LiBrO3·H2O (No. 1), wavelength: 532 / crystal optics for second-harmonic generation (r2SCAN's bands, shifted to HSE06's gap) / birefringence Δn at 532 nm 0.162 / shortest wavelength generated by phase-matched frequency doubling 232 nm
SrSb (P63/mmc), gap: own, wavelength: 589, thickness: 500 / r2SCAN with independent particles and r2SCAN's gap / IPA optical dielectric constant 11.13
Al3Ni2La (No. 191) / r2SCAN+rVV10 / ρ 5.59 g/cc / signed distance to the hull of all other phases (positive above) 61 meV/atom / E_coh per atom 4.80 eV atom⁻¹ / density of states at the Fermi level 0.60 per eV per atom
V2ZnO6 (No. 38) / DFT-r2SCAN / average volume per atom 11.3 A^3/atom; vs experimental value: V2ZnO6 (C2): volume = 11.07 Å³/atom (diffraction)
CaSb2Te4 (R-3m) / derived from perturbation theory for the dielectric response (r2SCAN) / maximum principal refractive index n_max 4.43 / ⟨Z*⟩(Sb) 5.30 e
NiTa2K2As4 (No. 21) / r2SCAN+rVV10 / ρ 6.04 g/cc / signed distance to the hull of all other phases (positive above) 78 meV/atom / E_coh per atom 4.47 eV atom⁻¹
BaTe2O6 (No. 149) / r2SCAN+rVV10 / ρ 5.43 g/cc / signed distance to the hull of all other phases (positive above) 139 meV/atom / E_coh per atom 4.32 eV atom⁻¹
Ga2PdLi (No. 225) / DFT-r2SCAN / magnetic moment 0.00 Bohr magnetons per atom
KAlF4 (P21/c) / DFT-r2SCAN / formation energy from the elements -3.65 eV atom⁻¹
Ag2SrBaRb4 (No. 156) / r2SCAN+rVV10 / ρ 2.61 g/cc / signed distance to the hull of all other phases (positive above) 49 meV/atom / E_coh per atom 1.81 eV atom⁻¹ / density of states at the Fermi level 0.68 per eV per atom
PbBI5 (P4/n) / r2SCAN+rVV10 / average volume per atom 39.4 A^3/atom
BeNa2Cs2P2 (No. 166) / DFT-r2SCAN / magnetic moment 0.00 Bohr magnetons per atom